With r2SCAN+rVV10, we obtain for thallium chromium tin selenide (TlCrSn$_2$Se$_6$) [Cmcm] an atomic volume of 29 Å³/atom.

Calculations on potassium thallium tungsten oxide (KTlWO$_4$) [P$\bar{1}$] with r2SCAN yield an atomic volume of 19 Å³/atom.

Calculations on hexagonal LaBr$_3$ [P6$_3$/m] with r2SCAN+rVV10 yield an atomic volume of 31 Å³/atom. As measured, it has a volume of 30.98 Å³/atom (diffraction).

Calculations on intermetallic LiNbIrIn [F$\bar{4}$3m] with r2SCAN yield an atomic volume of 16 Å³/atom.

Calculations on zinc tantalum fluoride (ZnTaF$_6$) [R$\bar{3}$m] with HSE06 yield an atomic volume of 22 Å³/atom.

Calculations on TiHfCCl$_2$ [P2$_1$/m] with PBEsol yield an atomic volume of 17 Å³/atom.

With rev-vdW-DF2, we obtain for AuSe$_6$Cl$_2$ [P$\bar{1}$] an atomic volume of 25 Å³/atom.

Calculations on LiBaIrH6 [F-43m] with r2SCAN yield an atomic volume of 13 Å³/atom.

Calculations on Pb$_3$IF$_5$ [P$\bar{6}$m2] with r2SCAN yield an atomic volume of 21 Å³/atom.

With r2SCAN+rVV10, we obtain for beta-HfNBr [R-3m] an atomic volume of 18 Å³/atom. Experimentally, HfNBr (Pmmn) has a volume of 21.12 Å³/atom (diffraction).

With r2SCAN, we obtain for sodium hafnium sulfide (NaHf$_2$S$_4$) [P2/m] an atomic volume of 22 Å³/atom.

Calculations on SrCdNbN3 [Cc] with r2SCAN yield an atomic volume of 17 Å³/atom.

With r2SCAN, we obtain for Hf6FeSb2 [P-62m] an atomic volume of 21 Å³/atom.

Calculations on CaMgPd2 [Fm-3m] with PBEsol yield an atomic volume of 18 Å³/atom.

With r2SCAN, we obtain for Ag6HgS7 [R3] an atomic volume of 22 Å³/atom.

Calculations on monoclinic Cu2GeS3 [Cc] with r2SCAN+rVV10 yield an atomic volume of 18 Å³/atom.

With r2SCAN+rVV10, we obtain for Hf3GeO8 [I-42m] an atomic volume of 11 Å³/atom.

With r2SCAN, we obtain for intermetallic Nb$_2$MoPd$_2$ [I4/mmm] an atomic volume of 16 Å³/atom.

Calculations on wurtzite LiF with r2SCAN+rVV10 yield an atomic volume of 10 Å³/atom. Measurements on LiF (Fm-3m) find a volume of 8.17 Å³/atom (diffraction).

Calculations on HfRuSb [F-43m] with r2SCAN yield an atomic volume of 21 Å³/atom.

Calculations on intermetallic MgAu$_2$Sn$_2$ [P$\bar{4}$m2] with r2SCAN yield an atomic volume of 26 Å³/atom.

With r2SCAN+rVV10, we obtain for calcium zinc antimonide (CaZnSb$_2$) [P2$_1$/m] an atomic volume of 25 Å³/atom.

Calculations on intermetallic TaRu [P4/mmm] with r2SCAN yield an atomic volume of 16 Å³/atom. Measurements on it find a volume of 15.37 Å³/atom (diffraction).

With r2SCAN, we obtain for BaMn2P2 [I4/mmm] an atomic volume of 21 Å³/atom. When it is measured, the volume is 21.29 Å³/atom (diffraction).